Simulation summary

monoclinic BaGaH$_5$ (P2$_1$, #4) by HSE06 → calculated E$_g$ 2.90 eV
NiGe2Se4 (P2/m) by r2SCAN, of the electrons alone → birefringence magnitude 0.707, real part of the refractive index 3.041
BaTaO3 (Pm-3m) by PBEsol → electron–phonon coupling constant times mean square phonon energy 435 meV², ω$_{ln}$ 32.2 meV
tetragonal Na$_2$HgSnS$_4$ (I$\bar{4}$, #82) by the Wannier-Mott model (on r2SCAN's masses and permittivity) → exciton Bohr radius (Wannier-Mott model) 11.5 angstrom, Wannier-Mott exciton binding energy 0.135 eV
hexagonal rhenium triboride (ReB$_3$) (P$\bar{6}$m2, #187) by linear response in PBEsol → electron-phonon mass enhancement parameter λ 0.26
monoclinic TlCu$_3$S$_2$ (C2/m, #12) by r2SCAN (remark: without LO-TO splitting) → highest optical phonon frequency at Γ 328 1/cm
monoclinic PdIBr (P2$_1$/c, #14) by rev-vdW-DF2 → atomic volume 28.7 Å³/atom
O3-NaCoO2 (R-3m) by a learned potential, harmonic, on a structure that the potential relaxed and DFT didn't → MLIP-predicted lowest ω$_{opt}$(Γ) (< 0 if imaginary) 208 1/cm, MLIP highest zone-center phonon frequency without the non-analytical correction 613 1/cm, MLIP-predicted frequency of the softest cell-doubling mode (negative for an unstable mode) 97 1/cm, frequency of the most unstable phonon mode with a machine-learned interatomic potential (negative, or 0 if all modes are stable) 0 1/cm, highest phonon frequency from a machine-learned interatomic potential 665 1/cm, average phonon frequency from a machine-learning interatomic potential 408 1/cm; vs lab value: highest zone-centre phonon 586 cm⁻¹ (powder, Raman scattering)
rhombohedral LiCd$_2$BrCl$_4$ (R3m, #160) by r2SCAN+D4 → ΔH$_f$ -1.49 eV/atom
tetragonal zinc silicon arsenide (ZnSiAs$_2$) (P$\bar{4}$2c, #112) by HSE06 → net magnetic moment μ 0.00 μB per atom
cubic LuInF$_6$ (Fm$\bar{3}$m, #225), gap: HSE06, wavelength: 300, thickness: 500 by an independent-particle absorption spectrum (r2SCAN, shifted to HSE06's gap) → calculated blueshift of the optical absorption onset from the electronic band gap 0.21 eV, RI at 300 nm 1.40, birefringence Δn at 300 nm 0.000
monoclinic Li$_3$Sc(BO$_3$)$_2$ (P2$_1$/c, #14) by r2SCAN → density 2.62 g cm⁻³, decomposition energy ΔE$_d$ (compound minus competing phases) 14 meV atom⁻¹, cohesive energy 5.96 eV/atom